DFT results

GGA-PBEsol gives triclinic Al3Ga5N8 in P1 a density of 5.099 g/cm³, a mean distance to the nearest neighbour of 1.909 Å, a lattice constant a of 6.012 Å, a lattice constant b of 6.012 Å and a lattice constant c of 6.307 Å.
GGA-PBEsol gives Pb2NbZrO6 in P4/mmm a density of states within about 0.2 eV of the Fermi level of 0.438 states/eV per atom.
GGA-PBEsol predicts that InGa3AlP5 in R3m has a volume of 21.2 Å³/atom.
PET-MAD-S 1.6 (machine-learned potential) predicts that orthorhombic AgMo4 in Fmmm (+3% uniaxial deformation along [010]) has an energy relative to the unstrained cell of 8.904 meV/atom and a uniaxial stress, positive in tension of 6.017 GPa.
PET-MAD-S 1.6 (machine-learned potential) gives ilmenite-type ZnSnO3 in R-3 a volume of 11.4 Å³/atom.
GGA-PBEsol gives tetragonal Bi2GaTl in P4/mmm a lattice constant a of 4.714 Å, a lattice constant c of 5.000 Å, a density of 10.34 g/cm³, a mean distance to the nearest neighbour of 3.333 Å, a shortest distance from Bi to its first shell of neighbours of 3.333 Å and a longest distance from Bi to its first shell of neighbours of 3.436 Å.
LDA gives a two-dimensional crystal of PtHfSe2Te2 (biaxial strain ε∥ = +0.75%) (remark: doubtful) an ionization potential of 5.01 eV.
r²SCAN predicts that tetragonal Ni2CaGe2 in I4/mmm has a density of states within about 0.2 eV of the Fermi level of 0.582 states/eV per atom.
r²SCAN predicts that Cd2VAsO7 in C2/m (C2/m order with 100% unlike pairs) has a calculated band gap of 3.08 eV.
r²SCAN predicts that hexagonal CuGe in P6/mmm has a density of states within about 0.2 eV of the Fermi level of 0.402 states/eV per atom.
MACE-MPA-0 (machine-learned potential) gives rhombohedral SiMoN2 in R-3m a volume of 9.3 Å³/atom.
WC predicts that trigonal Zn5HgSe3Te3 in P3m1 has a formation energy of -0.35 eV/atom.
PBE+D3(BJ) predicts that orthorhombic Au2BrI in Amm2 ((010) plane strained biaxially by +2%) has a calculated band gap of 0.00 eV.
GGA-PBEsol predicts that tetragonal chalcocite (dicopper sulfide) (+1% strain along [110], no Poisson relaxation) (remark: doubtful) has a hole mass (harmonic mean over directions) of 0.954 m_e. When unstrained Cu2S (α, orthorhombic) is measured, the hole mass is 1.8 m_e.
GGA-PBE gives a sheet of Ga2SeS a calculated band gap of 2.01 eV.
r²SCAN predicts that monoclinic Ge2As2STe4 in Cm has a density of 5.510 g/cm³, a mean distance to the nearest neighbour of 2.614 Å, a lattice constant a of 12.94 Å, a lattice constant b of 5.711 Å, a lattice constant c of 9.295 Å and a β of the conventional cell of 132.7 °.
GFN1-xTB (tight binding) gives Ga4AlAs5 in I-4 a volume of 23.5 Å³/atom.
MACE-MPA-0 (machine-learned potential) gives orthorhombic SnGe2SiO8 in Pmmm a lowest optical phonon at the zone centre (negative if imaginary) of 111.6 cm⁻¹.
optB86b-vdW predicts that rhombohedral NbLiS3 in R3c has a hole mass (harmonic mean over directions) of 0.810 m_e.
LDA predicts that In3AlP2As2 in Cm has an electron effective mass of 0.05 m_e.
HSEsol gives trigonal Hf3S4Se2 in P-3m1 (shear strain of +1.5% between the [0001] and [1-100] directions) a calculated smallest direct gap of 1.678 eV.
GLLB-SC predicts that MgZnSe2 in P3m1 (+0.75% uniaxial strain along [0001]) has a calculated smallest direct gap of 2.933 eV.
PBE+D3(BJ) predicts that monoclinic HgMgS10 in C2/m has a volume of 22.0 Å³/atom.
SevenNet-l3i5 (machine-learned potential) gives monoclinic GeCdZn4O6 in Cm a bulk modulus of 100 GPa.
r²SCAN gives tetragonal TiCu2Cs2Se4 in P42/mcm (P = 2 GPa) an electron effective mass of 0.75 m_e.
GGA-PBE predicts that orthorhombic Ti3TaSi4 in Pmmm ((001) plane strained biaxially by +1.6%) has a density of states within about 0.2 eV of the Fermi level of 0.635 states/eV per atom, an energy relative to the unstrained cell of 3.214 meV/atom and a mean in-plane stress, positive in tension of 2.419 GPa.
GLLB-SC gives orthorhombic Al2Ga2SbAs3 in Fmm2 (P = 1 GPa) a calculated band gap of 1.22 eV.
MACE-MPA-0 (machine-learned potential) gives cuprite red copper oxide ((110) plane strained biaxially by +1.2%) a volume of 13.2 Å³/atom. Measurements on unstrained Cu2O (Pn-3m) find a volume of 12.96 Å³/atom (diffraction).
GGA-PBE gives triclinic Ti5HfN6 in P-1 ((100) in-plane biaxial strain of +2.4%, no out-of-plane cell relaxation) (remark: doubtful: it relaxed to a cell whose proportions differ from the given one's by over 8%) a calculated band gap of 0.00 eV.
GGA-PBE predicts that BaSrF4 in P4/mmm has a bulk modulus of 58 GPa.
PET-OMat-S (machine-learned potential) predicts that monoclinic In3ScB2N6 in Cm has a lowest optical phonon at the zone centre (negative if imaginary) of -456.8 cm⁻¹.
GGA-PBEsol predicts that tetragonal CuCo in P4/nmm has a bulk modulus of 190 GPa.